Computed values

According to PBE0-1/3, trirutile-type MgBi₂O₆ (+1% strain applied along the [001] axis) has a calculated band gap of 2.32 eV. In experiments on MgBi2O6 (P42/mnm), the optical gap is 1.8 eV (at an unstated temperature, on a degenerate n-type polycrystal).
According to DFT-PBEsol, PbSb₂O₆ in C2/m, #12 (at the lattice parameters of PbV₂O₆) has a mean distance to the nearest neighbour of 1.944 Å and a mean distance from the Sb site to its 5 nearest neighbours of 1.972 Å.
According to DFT (r2SCAN), Mg2Hg2SSeTe2 in Cmm2 has a hole mass (harmonic mean over directions) of 0.241 m_e.
According to DFT (r2SCAN), Sr₂In₂O₂Te₃ in C2/m, #12 has a volume of 26.1 Å³ per atom.
At the hybrid DFT (HSE06) level, CrAu₃ in Pm-3m, #221 (remark: not the ground state) shows a volume of 17.4 Å³ per atom.
At the OFR2 level, Ba₂TiGeO₆ in Fm-3m, #225 shows a calculated band gap of 2.69 eV.
According to DFT (r2SCAN), Mg5STe4 in I-4m2 has a mean electron effective mass of 0.27 electron masses.
According to vdW-DF-cx, W₃SnS₇Se in P3m1, #156 has a density of states within about 0.4 eV of the Fermi level of 0.106 states/eV per atom.
At the DFT (r2SCAN) level, Ca₂NI in P6₃/mmc, #194 (+3% biaxial (10-10) strain at constant perpendicular cell length) shows a mean distance to the nearest neighbour of 2.709 Å, a shortest distance from Ca to its first shell of neighbours of 2.491 Å and a longest distance from Ca to its first shell of neighbours of 2.559 Å.
At the M11-L level, B3 MgSe (under biaxial strain of +2.4% in the (001) plane) shows a calculated band gap of 3.30 eV. Experimentally, unstrained MgSe (zinc blende, F-43m) has a band gap of 4.05 eV (300 K).
At the DFT-PBEsol level, BaZrS₃ in R-3c, #167 (remark: doubtful) shows a static dielectric constant of 114.3. Experiment gives BaZrS3 (distorted perovskite (GdFeO3 type), Pnma) a static permittivity of 80 (single crystal, impedance spectroscopy).
At the HISS level, Co₃Ni in Pm-3m, #221 (P = 4.5 GPa) shows a net magnetic moment of 1.59 μB per atom.
At the PBEsol+U+D4 level, Hg3Se2Te in P3m1 shows a shear modulus (Hill average) of 13.18 GPa, a Young's modulus (Hill average) of 36.40 GPa, an elastic constant C11 of 73.57 GPa, an elastic constant C12 of 41.77 GPa, an elastic constant C13 of 37.15 GPa and an elastic constant C33 of 79.59 GPa.
At the DFT-PBEsol level, YNbGa in P4/nmm, #129 (remark: without LO-TO splitting) shows a highest zone-center phonon frequency of 237 cm⁻¹.
According to DFT-PBEsol, WRu₃Si₄ in R3, #146 (remark: without LO-TO splitting) has a highest zone-center phonon frequency of 435 cm⁻¹.
According to DFT (LDA), Mg₃Sc₃Zn₂Al in P-62m, #189 (at the lattice parameters of Mg₃Y₃Zn₂Al) has a density of states within about 0.2 eV of the Fermi level of 0.648 states/eV per atom.